Computed values

Calculations on the (010) surface of InGaAs2 in Cm (8.3 Å film) with PET-OMAD-S (machine-learned potential) yield a surface energy of 0.55 J/m2. With rev-vdW-DF2, we obtain for W$_{2}$GeSi$_{3}$ in Amm2 (remark: doubtful: it includes the strain energy of another functional's geometry) a formation energy of -0.14 eV/atom. With r2SCAN meta-GGA, we obtain for Sn$_{2}$SiGe$_{7}$C$_{10}$ in C2 a density of 5.923 g/cm³, a mean distance to the nearest neighbour of 1.983 Å, a lattice constant a of 4.637 Å, a lattice constant b of 23.32 Å, a lattice constant c of 4.636 Å and a β of the conventional cell of 90.00 °. Calculations on the (101) surface of PdPb2 in I4/mcm (8.9 Å film) with r2SCAN meta-GGA (remark: doubtful: it includes the strain energy of another functional's geometry) yield a surface energy of 0.54 J/m2. With GGA-PBEsol, we obtain for the (001) surface plane of Ta$_{3}$Ge$_{4}$Si$_{2}$ in C2 (13.4 Å thick film) a surface energy of 2.29 J/m2. Calculations on ZnCd$_{3}$S$_{3}$Se in Cm with GGA-PBEsol yield a hole mass (harmonic mean over directions) of 0.293 m_e and an energy of mixing from Zn4S3Se and Cd4S3Se in the Cm structure of 14.63 meV/atom. With GGA-PBEsol, we obtain for the Pt-Au compound Pt$_{3}$Au in C2/c a shortest distance between two atoms of 2.755 Å. Calculations on a 2D slab of GeBiSbTe4 with DFT-LDA yield a lattice constant a of 4.199 Å and a height between the outermost atoms of 10.97 Å. When ZrTiO4 (alloy, Pbcn) is measured, the band gap is 3.65 eV (diffuse reflectance at room temperature). Calculations on ZrTiO4 in I41/a with PBE0 yield a theoretical band gap of 5.58 eV. With GGA-PBEsol, we obtain for the (11-20) surface plane of calcium magnesium silicide (CaMgSi) in P-6m2 (4.6 Å thick film) a mean distance to the nearest neighbour of 2.767 Å, a distance between the film's outermost nuclei of 3.090 Å and a shortest distance between two atoms of 2.636 Å. Calculations on orthorhombic lithium thiogallate with WC (remark: doubtful: it includes the strain energy of another functional's geometry) yield a formation energy of -1.03 eV/atom. With DFT-LDA, we obtain for the (11-20) surface plane of NiAs-type platinum monobismuthide in P6$_{3}$/mmc (6.5 Å thick film) a mean distance to the nearest neighbour of 2.750 Å, a distance between the film's outermost nuclei of 4.346 Å and a shortest distance between two atoms of 2.721 Å. With BLYP, we obtain for the (001) surface plane of nickel hydride (NiH) in Fm-3m (11.2 Å thick film) (remark: doubtful) a density of states within about 0.2 eV of the Fermi level of 0.516 states/eV per atom. Calculations on ZrSiC$_{2}$ in R3m with HSE06@PBE yield a theoretical smallest direct gap of 1.851 eV. Measurements on InN (F-43m) find a band gap of 0.61 eV (zincblende, direct). Calculations on InN in F-43m with HSE06 hybrid DFT yield a theoretical band gap of 0.40 eV. As measured, WSSe (R3m) has an optical gap of 1.84 eV (film, 1 layer, photoluminescence band centre). Calculations on an atomically thin sheet of WSSe in R3m (2 layers thick) with HSE06@PBE yield a theoretical band gap of 1.55 eV.